CsGeClF2 (space group P2_1/m, no. 11) was studied in r2SCAN+rVV10 (remark: without LO-TO splitting), where its ω_max(Γ) equals 544 cm^-1. Within r²SCAN, scheelite YNbO4 is found to have a heat of formation of -3.46 eV/atom. Within r²SCAN, CuGaF6 (space group R-3, no. 148) is found to have a volume of 11.1 A^3/atom. LiSi6As3 (space group Cc) was studied in r²SCAN, where its Debye-averaged speed of sound equals 4.14 km s⁻¹, its highest acoustic velocity v_max over all propagation directions equals 6.91 km s⁻¹, its minimum acoustic velocity v_min over all propagation directions equals 3.14 km s⁻¹, its characteristic acoustic impedance of the polycrystalline material equals 20.6 MRayl and its Cahill–Watson–Pohl κ_L,min at T = 300 K equals 0.90 W/m-K. NaCu4P2 (space group R-3m, no. 166) was studied in r²SCAN, where its total magnetic moment per atom equals 0.00 μB/atom. BaMo3Se3 (space group P6_3/m, no. 176) was studied in r2SCAN+rVV10, where its transport spin polarization (negative if minority spins dominate) equals 0.0 %, its rms Fermi velocity equals 3.94 10⁵ m/s, its ω_p,min over all directions equals 0.72 eV, its ρ_0λ equals 36.7 10⁻¹⁶ Ω m², its ρ_0λ along the optimal transport axis equals 14.6 10⁻¹⁶ Ω m² and its worst-axis ρλ product equals 150.2 10⁻¹⁶ Ω m². Within r²SCAN, Nb4NiP (space group P4/nbm, no. 125) is found to have a total magnetic moment per atom of 0.00 μB/atom. Within r²SCAN, RbIO3 (space group R3m) is found to have a calculated E_g of 3.27 eV. Experiment gives it an optical gap of 4.0 eV (at an unstated temperature). Within HSE, γ-MnO2 (space group C2/m, no. 12) is found to have a calculated E_g of 2.39 eV. Measurements on MnO2 (P42/mnm) find a band gap of 0.26 eV (powder). LaThO2(IO4) (space group Pc) was studied in r2SCAN+D4, where its D_calc equals 7.36 g/cm³. SrAu5 (space group P6/mmm, no. 191) was studied in r2SCAN+rVV10, where its D_calc equals 14.18 g/cm³, its energy above the lowest-energy combination of other phases equals -36 meV atom⁻¹, its cohesive energy of the solid equals 3.96 eV/atom and its total density of states (TDOS) at E_F equals 0.33 per eV per atom. Within r²SCAN, Ca2Au2Pb (space group P4/mbm) is found to have a width of the energy window where the principal components of Re ε differ in sign of 0.00 eV, a C*_ab of 6, a L* value of 82, an a* of 5, a color coordinate b* of 4 and a minimum ħω_p over polarizations of 4.69 eV. SrTa2Cl12 (space group Pa-3, no. 205) was studied in r2SCAN+rVV10, where its heat of formation equals -1.86 eV/atom. TaO2(OCN) (space group Pc, no. 7) was studied in r²SCAN, where its total (electronic + ionic) dielectric constant equals 67.1. AgGe2SbTe4 (space group Cmmm, no. 65) was studied in r2SCAN+rVV10, where its −ε_1/ε_2 at 633 nm equals 0.26, its 633 nm reflectivity equals 72 %, its daylight transmittance at a film thickness of 10 nm equals 7 %, its polarization-dependent reflectance difference (633 nm) equals 2 points, its mean interband contribution to Im ε between 800 and 2500 nm equals 60.4 and its volume-normalized absorption cross-section of a small spherical particle in water, averaged over λ = 700–1350 nm equals 1.6 μm² per μm³. Within HSE, BaSrSbO4 (space group P1) is found to have a calculated E_g of 2.30 eV. KLiO (space group Cmce, no. 64) was studied in the Bethe-Salpeter equation (on r2SCAN's bands), where its E_b^BSE (lowest singlet exciton) equals 0.744 eV, its energy of the first bright exciton relative to the lowest singlet exciton equals 0.000 meV, its splitting between the lowest singlet and the first non-dark singlet equals 0.000 meV, its total oscillator strength density of the lowest-lying bright exciton equals 0.57 per nm³, its lowest bright exciton oscillator strength for optimally polarised light equals 1.7 per nm³ and its singlet–triplet energy gap ΔE_ST equals 74.2 meV. Cs2PoO3 (space group P2_1/c, no. 14) was studied in r²SCAN, where its heat of formation equals -1.44 eV/atom. inverse spinel Mg2SnO4 (space group Imma) was studied in r²SCAN, where its total magnetic moment per atom equals 0.00 μB/atom. CsKNb2O6 (space group R3m) was studied in r²SCAN, where its volume equals 14.1 A^3/atom. Within HSE, zinc-blende CuCl (space group F-43m, no. 216) is found to have a calculated minimum direct band gap of 2.44 eV. When it is measured, the band gap is 3.4 eV (4 K). Within r2SCAN+rVV10, C5H4 (space group C2/m, no. 12) is found to have a calculated E_g of 3.31 eV. Within r²SCAN, TiWB4 (space group Immm) is found to have a heat of formation of -0.66 eV/atom. Within r2SCAN+rVV10, for the best-conducting or the mean polarisation, layered perovskite Sr2MoO4 (space group I4/mmm) is found to have a ħω_p of the lowest plasmon (most conductive polarisation or polarisation average) of 0.96 eV.